Computed values

hexagonal TaMo₂N₃ [P6̄m2]
functional: DFT (PBEsol)
mean atomic volume: 10.1 A^3/atom

tetragonal ZrHfO₄ [P4̄m2], using the ZrTiO₄ cell parameters
functional: GW (G0W0@PBEsol)
calculated Eg: 6.02 eV

trigonal Cd₂ZnTe₃ [P3m1], biaxially strained by -3.6% in the (0001) plane
functional: DFT-LDA
calculated Eg: 0.29 eV

rutile SnO₂ [P4₂/mnm]
functional: DFT (PBE)
energy difference ΔE with respect to the C2221 phase: -348.0 meV atom⁻¹

14H-SiC, biaxially strained by +0.5% in the (101̄0) plane
functional: Vashishta (force field)
mean atomic volume: 10.4 A^3/atom
lab value: unstrained SiC (P3m1): volume = 10.35 Å³/atom (diffraction)

tetragonal K₃NbO₈ [I4̄2m]
functional: DFT (PBEsol)
mean atomic volume: 14.9 A^3/atom

In2Ga3AlAs6 [Cm], +0.5% biaxial strain in the (001) plane
functional: MACE-MPA-0 (machine-learned potential)
ΔE vs. the undeformed cell: 0.374 meV atom⁻¹
avg. in-plane stress (+ = tension): 0.458 GPa

tetragonal Cd₂ZnS₃ [I4̄m2], uniaxial strain ∥ [100]: +1%
functional: r2SCAN meta-GGA
CBM effective mass: 0.17 m0